Computed values

* YScBN₃ [P3m1, trigonal]: PET-MAD-S 1.6 (machine-learned potential) E_form -0.70 eV per atom
* scheelite-type CeAsO₄, on the lattice of SmAsO4: DFT (PBEsol) mean nearest-neighbour distance 1.836 Å, mean distance d_avg of the 8 nearest atoms from the Ce site 2.410 Å
* RuNiCo [P3m1, trigonal]: DFT (PBEsol) (remark: doubtful) density of states N(E) averaged over approximately EF ± 0.4 eV 1.321 states/eV per atom, max. atomic spin moment ms 1.630 μB
* Ga₄ScAlN₆ [Cm, monoclinic], -3.6% uniaxial strain along [001]: r2SCAN meta-GGA direction-averaged hole mass mh (harmonic mean) 0.828 m₀, strain-induced change in total energy 10.80 meV/atom, axial stress under uniaxial loading (tensile positive) -7.998 GPa
* KMnVF₆ [Imma, orthorhombic]: PBE+U net magnetic moment μ 0.00 Bohr magnetons per atom
* CaFCl [P4/nmm], on the lattice of SrFCl: DFT (PBE) computed bandgap energy 5.17 eV
* La2AlLuO6 [Pm]: DFT (PBE) volumetric mass density 6.289 g cm⁻³, mean nearest-neighbour distance 2.026 Å, a 5.649 Å, b lattice parameter 3.932 Å, lattice parameter c 7.395 Å, angle β between the conventional lattice vectors a and c 112.2 °
* GaAl₂P₃ [Cc, monoclinic]: GLLB-SC direction-averaged hole mass mh (harmonic mean) 0.342 m₀
* blue gold (AuIn₂): LAK computed bandgap energy 0.00 eV [experimental value: band gap 0 eV (a metal, no gap)]
* Ti2SSe3, sheet, -1.5% uniaxial strain in its plane, at right angles to a shortest lattice vector: GFN1-xTB (tight binding) density of states N(E) averaged over approximately EF ± 0.2 eV 0.420 states/eV per atom, strain-induced change in total energy 1.043 meV/atom, uniaxial membrane stress (negative in compression) -0.563 N/m
* InB₅N₃P₃ [Amm2, orthorhombic]: r²SCAN+rVV10 V/N 13.5 Å³ per atom
* PtSi [P2₁3, cubic]: DFT (PBEsol) density of states N(E) averaged over approximately EF ± 0.2 eV 0.229 states/eV per atom
* CdZn₃O₄ [P3m1, trigonal]: DFT (PBEsol) volumetric mass density 6.018 g cm⁻³, mean nearest-neighbour distance 1.988 Å, a 3.299 Å, lattice parameter c 10.90 Å, mean distance d_avg of the 4 nearest atoms from the Cd site 2.163 Å
* BaPbZr₂O₆ [P4/mmm, tetragonal], -1.5% uniaxial strain along [110]: revPBE (remark: doubtful) effective mass of electrons 0.52 m₀
* Cs₂ClBr [P4/mmm, tetragonal]: PBE+D3(BJ) V/N 37.6 Å³ per atom
* Na₃OCl [Pm-3m, cubic], -2% biaxial strain in the (001) plane: DFT-LDA ε∞ (isotropic average) 2.971, zero-frequency electronic refractive index (directional average) 1.724, linear birefringence (e-ray index minus o-ray index) 0.006
* K2AuAs [Cmcm], -1% biaxial strain in the (001) plane: DFT (PBEsol) (remark: doubtful) direction-averaged hole mass mh (harmonic mean) 1.258 m₀
* 4H-ZnS, +1.6% biaxial strain in the (0001) plane: HSE06@PBE computed bandgap energy 3.28 eV [experimental value: unstrained ZnS (4H, P63mc): band gap 3.85 eV]
* InAu₂Sn [F-43m, cubic]: RPBE (remark: doubtful: it includes the strain energy of another functional's geometry) E_form 0.07 eV per atom
* omega-Ti: vdW-DF computed bandgap energy 0.00 eV [experimental value: Ti (hexagonal): band gap 0 eV (a metal, no gap)]
* Ga₃AlN₄ [Amm2, orthorhombic], +2% uniaxial strain along [010], other dimensions held: GFN1-xTB (tight binding) strain-induced change in total energy 2.781 meV/atom, axial stress under uniaxial loading (tensile positive) 3.377 GPa
* Cu₃Se₂ [P-42₁m, tetragonal], +4.5% shear strain between [001] and [110]: DFT (PBEsol) mean nearest-neighbour distance 2.409 Å, distance from selenium to the closest atom in its first coordination shell 2.384 Å, longest Se bond length in the first coordination shell 2.524 Å
* Ba₂CdHgS₄ [Pmn2₁, orthorhombic]: MACE-MPA-0 (machine-learned potential) E_form -1.24 eV per atom
* beta-LiAlH₄: DFT (PBEsol) (remark: without LO-TO splitting) highest Γ-point phonon frequency 1715 cm⁻¹ [experimental value: LiAlH4 (P21/c): highest zone-centre phonon 1837 cm⁻¹ (Raman)]